Computed values

According to rev-vdW-DF2, orthorhombic PbPtSe in Pca21, No. 29 has a formation energy of -0.31 eV/atom.
At the HISS level, NiPt5Fe2 in I4/mmm (-2.4% biaxial strain in the (001) plane) shows a density of states within about 0.2 eV of the Fermi level of 0.298 states/eV per atom, a spin polarisation near the Fermi level of 6.05 %, a largest spin moment on one atom of 3.602 μB, an energy relative to the unstrained cell of 14.81 meV/atom and a mean in-plane stress, positive in tension of -6.887 GPa.
According to PET-MAD-S 1.6 (machine-learned potential), CsYO2 in R-3m has a bulk modulus of 82 GPa.
At the rev-vdW-DF2 level, monoclinic SeS2 (selenium disulphide) in C2, No. 5 (remark: doubtful: it relaxed to a cell whose proportions differ from the given one's by over 8%) shows a calculated band gap of 1.33 eV.
According to DFT (r2SCAN), orthorhombic Zn2MgSe3 in Cmc21, No. 36 has a formation energy of -1.04 eV/atom.
At the PET-OMAD-S (machine-learned potential) level, monoclinic ordered In2S0.5Se0.5 in C2/m, No. 12 ((001) biaxial strain, ε = +1%) (remark: without LO-TO splitting) shows a highest zone-center phonon frequency of 175 cm-1.
At the PET-MAD-S 1.6 (machine-learned potential) level, rhombohedral W2RuN3 in R32, No. 155 shows a formation energy of 0.05 eV/atom.
According to hybrid DFT (HSE06), monoclinic PbCu2STeSe in P21, No. 4 has a calculated band gap of 0.00 eV.
According to hybrid DFT (HSE06), Ta8SiGe3 in P422 (remark: without LO-TO splitting) has a highest zone-center phonon frequency of 410 cm-1.
At the DFT (r2SCAN) level, rhombohedral Ga4NP2As in R3m, No. 160 (under 6 GPa pressure) shows a volume of 17.5 Å³/atom.
At the MACE-MPA-0 (machine-learned potential) level, hexagonal YInO3 (yttrium indate) in P63/mmc, No. 194 (remark: without LO-TO splitting) shows a highest zone-center phonon frequency of 614 cm-1. As measured, YInO3 (P63cm) has a highest zone-centre phonon of 611 cm⁻¹ (powder, 295 K, Raman).
At the DFT (LDA) level, hexagonal ordered In0.25Al0.75Se in P63mc, No. 186 shows a volume of 25.0 Å³/atom.